{"compound": "La2Ce4O11", "space_group": "C2/m", "method": "HSE06", "calculated bandgap energy [eV]": 3.28}
{"compound": "Y2AlThN4H", "space_group": "I4/mcm, no. 140", "method": "HSE06", "calculated bandgap energy [eV]": 3.07}
{"compound": "Na2ScSbSe4", "space_group": "R-3m, no. 166", "method": "DD-RSH-CAM with spin-orbit coupling", "calculated bandgap energy [eV]": 1.53}
{"compound": "ScPt5Ga2", "space_group": "I4/mmm", "method": "r2SCAN", "calculated bandgap energy [eV]": 0.00}
{"compound": "RbKHf4Sb4ON", "space_group": "P4/mmm, no. 123", "method": "r2SCAN", "calculated bandgap energy [eV]": 0.00}
{"compound": "GeOsS", "space_group": "P2_12_12_1, no. 19", "method": "DD-r2SCANH with spin-orbit coupling", "calculated bandgap energy [eV]": 0.90}
{"compound": "NaMg6AlGe3O13(OH)F", "space_group": "P-1, no. 2", "method": "r2SCAN", "calculated bandgap energy [eV]": 3.76}
{"compound": "RhSn12Ge3O31F", "space_group": "Fmm2, no. 42", "method": "HSE06", "calculated bandgap energy [eV]": 1.85}
{"compound": "LiSr2SiCl", "space_group": "P63/mmc", "method": "r2SCAN+rVV10", "calculated bandgap energy [eV]": 0.45}
{"compound": "Sr2ScO3F", "space_group": "P4/nmm, no. 129", "method": "HSE06", "calculated bandgap energy [eV]": 5.22, "lab value": "Sr2ScO3F (K2MgF4-type layered perovskite, I4/mmm): band gap = 5.38 eV (powder, diffuse reflectance spectroscopy)"}
{"compound": "Ge3SiO8", "space_group": "P-421m", "method": "HSE06", "calculated bandgap energy [eV]": 4.41}
{"compound": "CaSn2Te3", "space_group": "I4/mmm, no. 139", "method": "r2SCAN", "calculated bandgap energy [eV]": 0.61}
{"compound": "ZnInAsTe", "space_group": "Pmn2_1, no. 31", "method": "an optimally tuned hybrid with spin-orbit coupling", "calculated bandgap energy [eV]": 1.26}
{"compound": "La6Zn2O6Te2Se3", "space_group": "Imm2", "method": "evGW0", "calculated bandgap energy [eV]": 3.03}
{"compound": "Al2TeO6", "space_group": "P4_2/mnm, no. 136", "method": "HSE06", "calculated bandgap energy [eV]": 4.24}
{"compound": "rock-salt MgSe", "space_group": "Fm-3m", "method": "HSE06", "calculated bandgap energy [eV]": 2.66, "lab value": "MgSe (zincblende, F-43m): band gap = 4.0 eV"}
{"compound": "CaMgCdP2", "space_group": "P3m1, no. 156", "method": "HSE06 with spin-orbit coupling", "calculated bandgap energy [eV]": 2.00}
{"compound": "Mg3ZnSe4", "space_group": "Pmn21", "method": "HSE06", "calculated bandgap energy [eV]": 3.39}
{"compound": "Hg3Cd4O6(OH)Cl", "space_group": "C2/m, no. 12", "method": "G0W0 with spin-orbit coupling", "calculated bandgap energy [eV]": 2.46}
{"compound": "Cu3TaO4", "space_group": "C2/c, no. 15", "system": "ISPIN = 1", "method": "r2SCAN+U+rVV10", "calculated bandgap energy [eV]": 1.83}
{"compound": "HfZrAs2", "space_group": "P-6m2, no. 187", "method": "r2SCAN", "calculated bandgap energy [eV]": 0.00}
{"compound": "CuBF4", "space_group": "I-4", "method": "HSE06", "calculated bandgap energy [eV]": 3.62}
{"compound": "CdSiP2", "space_group": "Pca21", "method": "r2SCAN", "calculated bandgap energy [eV]": 1.80, "lab value": "CdSiP2 (chalcopyrite, I-42d): band gap = 2.2 eV (0 K)"}
{"compound": "Ca3SnSe4", "space_group": "Cmmm", "method": "HSE06", "calculated bandgap energy [eV]": 2.40}
{"compound": "Zr4TeSe7", "space_group": "P3m1, no. 156", "method": "HSE06", "calculated bandgap energy [eV]": 0.69}
{"compound": "Ge2TeSe", "space_group": "P6_3mc, no. 186", "method": "evGW0", "calculated bandgap energy [eV]": 0.64}
{"compound": "BiTeS", "space_group": "C2/m, no. 12", "method": "HSE06 with spin-orbit coupling", "calculated bandgap energy [eV]": 0.00}
{"compound": "Zn3Ga7Ge3N13", "space_group": "P6_3, no. 173", "method": "DD-RSH-CAM with spin-orbit coupling", "calculated bandgap energy [eV]": 3.11}
{"compound": "Mg7Cd8Zn16SnTe32", "space_group": "P-42m, no. 111", "method": "HSE06", "calculated bandgap energy [eV]": 1.06}
{"compound": "Zr2TaWC4", "space_group": "P6_3/mmc, no. 194", "method": "r2SCAN", "calculated bandgap energy [eV]": 0.00}
{"compound": "pyrochlore La2Ir2O7", "method": "r2SCAN", "calculated bandgap energy [eV]": 0.00}
{"compound": "K3AgMg4(AsO4)2(PO4)2·4H2O", "space_group": "P1, no. 1", "method": "HSE06", "calculated bandgap energy [eV]": 4.78}